HfCoNiSi6 [P3m1], P = 2.5 GPa
functional: RPBE
electronic DOS in a window of about ±0.2 eV centered on the Fermi energy: 0.212 states/eV per atom

InAgSe [P4/mmm]
functional: optB86b-vdW
remark: doubtful
electronic DOS in a window of about ±0.2 eV centered on the Fermi energy: 0.487 states/eV per atom
⟨v_F⟩: 5.474 10⁵ m/s

TaWS4 [P-6m2], -2% biaxial strain in the (0001) plane
functional: r²SCAN
electronic DOS in a window of about ±0.2 eV centered on the Fermi energy: 0.373 states/eV per atom

PtNi3Si4 [R3], at 6 GPa
functional: LDA
electronic DOS in a window of about ±0.2 eV centered on the Fermi energy: 0.355 states/eV per atom

CuAl3 [C2/m]
functional: r²SCAN
electronic DOS in a window of about ±0.2 eV centered on the Fermi energy: 0.332 states/eV per atom

L12-ordered PtFe3
functional: AM05
electronic DOS in a window of about ±0.2 eV centered on the Fermi energy: 1.128 states/eV per atom
⟨v_F⟩: 3.109 10⁵ m/s
electron spin polarization in an energy window around E_F: -60.67 %
highest spin moment of any atom: 2.763 μ_B
experiment: ordered moment = 2.7 μB (for Fe)

Mn2SbPb [P-6m2]
functional: PBEsol
electronic DOS in a window of about ±0.2 eV centered on the Fermi energy: 0.549 states/eV per atom
⟨v_F⟩: 4.827 10⁵ m/s
electron spin polarization in an energy window around E_F: -11.62 %
highest spin moment of any atom: 3.298 μ_B

HfRuC [P-62m]
functional: PBE
electronic DOS in a window of about ±0.2 eV centered on the Fermi energy: 0.481 states/eV per atom

YTaAg3Ga3 [P-4m2], +1.5% biaxial strain parallel to (110)
functional: r²SCAN
remark: doubtful
electronic DOS in a window of about ±0.2 eV centered on the Fermi energy: 0.475 states/eV per atom

RuAl [P-6m2], on the lattice of RuIr
functional: rSCAN
electronic DOS in a window of about ±0.2 eV centered on the Fermi energy: 0.805 states/eV per atom

PbSrRu2O6 [Fm-3m]
functional: SCAN
electronic DOS in a window of about ±0.2 eV centered on the Fermi energy: 0.213 states/eV per atom
electron spin polarization in an energy window around E_F: -89.45 %
highest spin moment of any atom: 1.346 μ_B

SnReS4 [P3m1], P = 1.5 GPa
functional: LDA
electronic DOS in a window of about ±0.2 eV centered on the Fermi energy: 0.499 states/eV per atom
electron spin polarization in an energy window around E_F: 56.59 %
highest spin moment of any atom: 0.658 μ_B

PdAu [R-3m], +2.4% biaxial strain parallel to (10-10)
functional: revPBE
electronic DOS in a window of about ±0.2 eV centered on the Fermi energy: 0.628 states/eV per atom
⟨v_F⟩: 5.226 10⁵ m/s

Hf3ZrCN3 [Pmm2], -3% biaxial strain parallel to (001)
functional: PW91
electronic DOS in a window of about ±0.2 eV centered on the Fermi energy: 0.263 states/eV per atom

Ag3Cu3Sn2 [Pm]
functional: LDA+SOC
electronic DOS in a window of about ±0.2 eV centered on the Fermi energy: 0.291 states/eV per atom

AuCu3-type lanthanum tristannide
functional: PBE
remark: doubtful
electronic DOS in a window of about ±0.2 eV centered on the Fermi energy: 0.603 states/eV per atom
⟨v_F⟩: 5.615 10⁵ m/s

GaB4N3As2 [R3m], in the GaB4N3P2 lattice
functional: PBEsol
electronic DOS in a window of about ±0.2 eV centered on the Fermi energy: 0.068 states/eV per atom

Mg2Co3Ni3C2 [P-4m2], -3% biaxial strain parallel to (001)
functional: LDA
electronic DOS in a window of about ±0.2 eV centered on the Fermi energy: 0.480 states/eV per atom
strain energy: 30.13 meV per atom
average in-plane normal stress (+ tensile, − compressive): -16.71 GPa

HfTi3Si3Ge [Pm]
functional: rSCAN
electronic DOS in a window of about ±0.2 eV centered on the Fermi energy: 0.274 states/eV per atom

yttrium nickel borocarbide [I4/mmm], -3% strain along [001], no Poisson relaxation
functional: r²SCAN
electronic DOS in a window of about ±0.2 eV centered on the Fermi energy: 0.405 states/eV per atom

PdNi [P4/nmm]
functional: PBEsol
electronic DOS in a window of about ±0.2 eV centered on the Fermi energy: 1.476 states/eV per atom
⟨v_F⟩: 2.532 10⁵ m/s
electron spin polarization in an energy window around E_F: -68.34 %
highest spin moment of any atom: 0.837 μ_B

W6RhPt [P4/mmm], +2% equibiaxial strain in (001), other strain components zero
functional: LAK
electronic DOS in a window of about ±0.2 eV centered on the Fermi energy: 0.813 states/eV per atom

CuBiO2 [P4mm]
functional: PBE+D4+U
electronic DOS in a window of about ±0.2 eV centered on the Fermi energy: 0.150 states/eV per atom
⟨v_F⟩: 4.926 10⁵ m/s

Cu2Cl3 [R-3c]
functional: PBEsol
electronic DOS in a window of about ±0.2 eV centered on the Fermi energy: 0.758 states/eV per atom
electron spin polarization in an energy window around E_F: -55.61 %
highest spin moment of any atom: 0.316 μ_B

SrFe2SnO6 [P4/mmm]
functional: r2SCAN+rVV10
electronic DOS in a window of about ±0.2 eV centered on the Fermi energy: 0.270 states/eV per atom
electron spin polarization in an energy window around E_F: 25.85 %
highest spin moment of any atom: 3.151 μ_B

NbGeSb [P4/nmm], uniaxially strained by -1.5% along [110]
functional: AM05
electronic DOS in a window of about ±0.2 eV centered on the Fermi energy: 0.245 states/eV per atom

SnPtS2Te2 [P2/m], +1.5% equibiaxial strain in (001), other strain components zero
functional: PBEsol
electronic DOS in a window of about ±0.2 eV centered on the Fermi energy: 0.224 states/eV per atom
strain energy: 2.852 meV per atom
average in-plane normal stress (+ tensile, − compressive): 1.384 GPa

LaY [R-3m]
functional: PBEsol
electronic DOS in a window of about ±0.2 eV centered on the Fermi energy: 1.195 states/eV per atom
⟨v_F⟩: 3.508 10⁵ m/s

ordered Sn0.5Ge0.5 [I-4m2], +0.8% biaxial strain parallel to (001)
functional: LDA
electronic DOS in a window of about ±0.2 eV centered on the Fermi energy: 0.125 states/eV per atom

SbAlAs2 [P3m1]
functional: PBEsol
remark: doubtful
electronic DOS in a window of about ±0.2 eV centered on the Fermi energy: 0.139 states/eV per atom

EuMg2Bi2 [P-3m1], +0.8% biaxial strain parallel to (0001)
functional: PBEsol
electronic DOS in a window of about ±0.2 eV centered on the Fermi energy: 0.912 states/eV per atom
electron spin polarization in an energy window around E_F: 98.12 %
highest spin moment of any atom: 6.635 μ_B
strain energy: 0.802 meV per atom
average in-plane normal stress (+ tensile, − compressive): 0.624 GPa

HfZr2Ti2N5 [R-3m], uniaxially strained by -1% along [0001]
functional: PBEsol
electronic DOS in a window of about ±0.2 eV centered on the Fermi energy: 0.352 states/eV per atom
strain energy: 1.259 meV per atom
uniaxial stress (tension positive): -3.497 GPa